First-principles data

DFT (PBEsol) predicts that BaCuP in P63/mmc (remark: without LO-TO splitting) has a highest phonon wavenumber at q = 0 (without LO–TO splitting) of 246 cm^-1. PET-OMAD-S (machine-learned potential) predicts that Y3Ru2Au in P4/mmm (remark: without LO-TO splitting) has a highest phonon wavenumber at q = 0 (without LO–TO splitting) of 212 cm^-1. EAM (force field) predicts that Ti3Ni2Au3 intermetallic in P-62m (remark: doubtful: it relaxed to a cell whose proportions differ from the given one's by over 8%; without LO-TO splitting) has a highest phonon wavenumber at q = 0 (without LO–TO splitting) of 277 cm^-1. DFT (PBEsol) predicts that gallium aluminum antimonide (GaAlSb2) in Pmm2 (remark: without LO-TO splitting) has a highest phonon wavenumber at q = 0 (without LO–TO splitting) of 324 cm^-1. DFT (r2SCAN) predicts that L12 Pd3Sn (biaxially strained by +2.4% in the (001) plane) (remark: without LO-TO splitting) has a highest phonon wavenumber at q = 0 (without LO–TO splitting) of 195 cm^-1. optB88-vdW gives B2 CoGa in Pm-3m (shear strain of +2.25% between the [001] and [110] directions) (remark: without LO-TO splitting) a highest phonon wavenumber at q = 0 (without LO–TO splitting) of 239 cm^-1. DFT (r2SCAN) gives thallium ytterbium chloride (Tl2YbCl4) in I4/mmm (remark: without LO-TO splitting) a highest phonon wavenumber at q = 0 (without LO–TO splitting) of 264 cm^-1. DFT (PBEsol) gives MnCo2Ga3 intermetallic in P4/mmm (biaxially strained by -3.6% in the (110) plane) (remark: without LO-TO splitting) a highest phonon wavenumber at q = 0 (without LO–TO splitting) of 298 cm^-1. hybrid DFT (HSE06) gives alpha-GeTe in R3m (+1% uniaxial strain along [1-100], other dimensions held) (remark: without LO-TO splitting) a highest phonon wavenumber at q = 0 (without LO–TO splitting) of 155 cm^-1. When unstrained GeTe (rhombohedral, R3m) is measured, the highest zone-centre phonon is 122 cm⁻¹ (A1 mode, Raman). HSE06+D3(BJ) predicts that TiNBr in R-3m (remark: without LO-TO splitting) has a highest phonon wavenumber at q = 0 (without LO–TO splitting) of 682 cm^-1. SevenNet-0 (machine-learned potential) gives lithium samarium sulfide (LiSmS2) in R-3m (shear strain of +1.12% between the [0001] and [11-20] directions) (remark: without LO-TO splitting) a highest phonon wavenumber at q = 0 (without LO–TO splitting) of 269 cm^-1. EAM (force field) gives FePtPdNi5 intermetallic in P4/mmm (remark: without LO-TO splitting) a highest phonon wavenumber at q = 0 (without LO–TO splitting) of 294 cm^-1. LDA+U gives LaNiO2 in P4/mmm (-0.8% biaxial strain in the (001) plane) (remark: doubtful; without LO-TO splitting) a highest phonon wavenumber at q = 0 (without LO–TO splitting) of 597 cm^-1. DFT (r2SCAN) predicts that magnesium scandium oxide (MgSc2O4) in Cmcm (remark: without LO-TO splitting) has a highest phonon wavenumber at q = 0 (without LO–TO splitting) of 678 cm^-1. DFT (r2SCAN) gives Be2Hg4TeSe5 in Cm (biaxially strained by -3% in the (001) plane) (remark: without LO-TO splitting) a highest phonon wavenumber at q = 0 (without LO–TO splitting) of 519 cm^-1. HISS predicts that ZrGeSb in P4/nmm (+2% strain applied along the [001] axis) (remark: without LO-TO splitting) has a highest phonon wavenumber at q = 0 (without LO–TO splitting) of 213 cm^-1. MACE-MPA-0 (machine-learned potential) predicts that NiSi2P3 in Imm2 (+2% strain applied along the [100] axis) (remark: without LO-TO splitting) has a highest phonon wavenumber at q = 0 (without LO–TO splitting) of 384 cm^-1. DFT (r2SCAN) gives CsPbCO3F in P-6m2 (biaxially strained by +1.5% in the (0001) plane) (remark: without LO-TO splitting) a highest phonon wavenumber at q = 0 (without LO–TO splitting) of 1416 cm^-1. As measured, unstrained CsPbCO3F (P-6m2) has a highest zone-centre phonon of 1407 cm⁻¹ (vibrational spectroscopy). hybrid DFT (HSE06) gives CuAsSe in P-3m1 (remark: without LO-TO splitting) a highest phonon wavenumber at q = 0 (without LO–TO splitting) of 266 cm^-1. PET-MAD-S 1.6 (machine-learned potential) gives ZrGa2-type TiAl2 (biaxially strained by -2% in the (100) plane) (remark: without LO-TO splitting) a highest phonon wavenumber at q = 0 (without LO–TO splitting) of 372 cm^-1. DFT (PBEsol) gives platinum selenide (Pt3Se2) in R32 (remark: without LO-TO splitting) a highest phonon wavenumber at q = 0 (without LO–TO splitting) of 209 cm^-1. HSE06+D3(BJ) gives α-NSe (at p = 1 GPa) (remark: without LO-TO splitting) a highest phonon wavenumber at q = 0 (without LO–TO splitting) of 852 cm^-1. DFT (r2SCAN) predicts that CaC2N2Se2 in C2/c (remark: without LO-TO splitting) has a highest phonon wavenumber at q = 0 (without LO–TO splitting) of 2074 cm^-1. DFT (r2SCAN) gives Ti2TaMo3 intermetallic in Cmmm (remark: without LO-TO splitting) a highest phonon wavenumber at q = 0 (without LO–TO splitting) of 255 cm^-1. MACE-MPA-0 (machine-learned potential) predicts that TaVSn intermetallic in Imma (lattice parameters set to TaVGa values) (remark: without LO-TO splitting) has a highest phonon wavenumber at q = 0 (without LO–TO splitting) of 462 cm^-1. DFT (r2SCAN) predicts that VRuP in F-43m (remark: without LO-TO splitting) has a highest phonon wavenumber at q = 0 (without LO–TO splitting) of 318 cm^-1. hybrid DFT (HSE06) predicts that Ti5Ir intermetallic in Cmmm (remark: without LO-TO splitting) has a highest phonon wavenumber at q = 0 (without LO–TO splitting) of 275 cm^-1. DFT (r2SCAN) gives In6GaSb2As5 in R3m (remark: without LO-TO splitting) a highest phonon wavenumber at q = 0 (without LO–TO splitting) of 247 cm^-1. PET-OMAD-S (machine-learned potential) gives ZrNbAs in I4/mmm (+1.6% biaxial strain in the (001) plane) (remark: without LO-TO splitting) a highest phonon wavenumber at q = 0 (without LO–TO splitting) of 240 cm^-1. DFT (PBEsol) gives Cd5BeS4Se2 in Pmm2 (remark: without LO-TO splitting) a highest phonon wavenumber at q = 0 (without LO–TO splitting) of 501 cm^-1. rVV10 predicts that hafnium ruthenium iodide (HfRuI6) in P-31m (remark: without LO-TO splitting) has a highest phonon wavenumber at q = 0 (without LO–TO splitting) of 187 cm^-1. hybrid DFT (HSE06) predicts that barium calcium arsenide (BaCaAs2) in P-6m2 (+2% axial strain along [1-100] at fixed cross-section) (remark: without LO-TO splitting) has a highest phonon wavenumber at q = 0 (without LO–TO splitting) of 227 cm^-1.